AsB₂Ga₄N₄P (space group #8) / PET-OMat-S (machine-learned potential) / E_f: -0.3 eV atom⁻¹
ScSb (scandium antimonide) (space group #221) / r²SCAN / E_f: -0.7 eV atom⁻¹ [experimental value: ScSb (Fm-3m): formation enthalpy -224 kJ/mol (298 K, direct synthesis calorimetry)]
Ba2Cu2Cd2Te5 (space group C2/m) / GAM / E_f: -0.6 eV atom⁻¹
HfPt₂SSe₅ (space group #156) / r²SCAN (remark: doubtful: it includes the strain energy of another functional's geometry) / E_f: -0.8 eV atom⁻¹